TiSn3S8 in P-3m1, #164 (on the lattice of TiSn3Se8) was studied in r2SCAN+rVV10, where its calculated band gap equals 0.59 eV.
Within optB86b-vdW, MoSb2 in Pnnm is found to have a calculated band gap of 0.00 eV.
Mg2Co3Cu3C2 in P-4m2, #115 (at 2.5 GPa) was studied in WC, where its calculated band gap equals 0.00 eV.
SiO2 in Pccn, #56 (+3% biaxial strain in the (100) plane, other dimensions held) was studied in optB88-vdW, where its calculated band gap equals 5.09 eV. Experimentally, unstrained SiO2 (amorphous) has a band gap of 8.9 eV (approximate).
ordered Hf0.5Ti0.5S2 in P-3m1, #164 (+2% biaxial strain in the (0001) plane, other dimensions held) was studied in HSE06, where its calculated band gap equals 1.14 eV.
Within SCAN, Y2GaN3 in P3m1 (on the lattice of In2GaN3) is found to have a calculated band gap of 1.58 eV.
Within LDA, a freestanding sheet of GeSb2SeTe3 (-0.5% uniaxial strain along a shortest lattice vector) (remark: doubtful: the k-points may have missed a band edge, or a crossing of bands) is found to have a calculated band gap of 0.28 eV.
Within PBEsol, AgBiSeTe in R3m, #160 is found to have a calculated band gap of 0.51 eV.
TiTaSiGe in Pmmm (-1% biaxial strain in the (001) plane) was studied in PBE, where its calculated band gap equals 0.00 eV.
Within HSEsol, WMo2Si6 in C222, #21 is found to have a calculated band gap of 0.42 eV.
Within r2SCANh, cubic CaTiO3 (at 1.5 GPa) is found to have a calculated band gap of 3.19 eV. As measured, CaTiO3 (orthorhombic, Pnma) at ambient pressure has a band gap of 3.6 eV.
HfSnSi2O8 in I-4m2, #119 was studied in MS2, where its calculated band gap equals 3.46 eV.
Within PBE, Ag3In3BiSb in Pm is found to have a calculated band gap of 0.00 eV.
wurtzite ZnTe in P63mc, #186 was studied in PBEsol+D3(BJ), where its calculated band gap equals 1.73 eV. In experiments on ZnTe (P63mc), the band gap is 2.3 eV (nanostructure, micro-photoluminescence of single nanowires at room temperature).
Within HSE06@PBE, Si2GeO6 in C222, #21 (+1.6% biaxial strain in the (001) plane) is found to have a calculated band gap of 6.50 eV.
ordered Si0.5Ge0.5 in P21/m, #11 (+2% biaxial strain in the (001) plane) was studied in GW (G₀W₀@PBEsol), where its calculated band gap equals 0.79 eV. Measurements on Si0.5Ge0.5 (alloy, amorphous) find an optical gap of 1.45 eV (film, hydrogenated a-Si,Ge:H, about 50 at.% Ge, glow discharge, Tauc plot).